First-principles data

Q: What does PET-OMat-S (machine-learned potential) give for Cu₂GeSSe₂ [Cmc2₁]?
A: The shear modulus (VRH average) is 26.71 GPa, the Hill-averaged Young's modulus is 70.22 GPa, the Poisson's ratio ν_H in the Hill approximation is 0.315, the longitudinal sound velocity v_l (polycrystalline) is 4.388 km/s, the shear sound speed (polycrystalline) is 2.283 km/s and the elastic Debye temperature θ_D is 275.5 K.

Task: estimate the HSE06 result for the Sb_Ge defect (site 2 of 4) in SnGe₂Se₂Te [P3m1] (1 out of 12).
Answer: calculated largest eigenvalue gap in the neighborhood of the Fermi level 0.305 eV and calculated gap between the highest occupied and lowest unoccupied levels 0.000 eV

Q: What does HSE06 give for a (100)-oriented surface of YFe₄Ge₂ [P4₂/mnm] (7.1 Å thin film) (remark: doubtful: it includes the strain energy of another functional's geometry)?
A: The surface formation energy is 1.8 J m-2.

Task: estimate the r²SCAN+rVV10 result for the Ni_Ga defect in gallium(II) sulfide [R-3m] (1 out of 14).
Answer: calculated largest eigenvalue gap in the neighborhood of the Fermi level 1.065 eV and calculated gap between the highest occupied and lowest unoccupied levels 0.000 eV
Experiment gives GaS (3-layer polytype, R-3m) a band gap of 2.55 eV (film, room-temperature photoluminescence).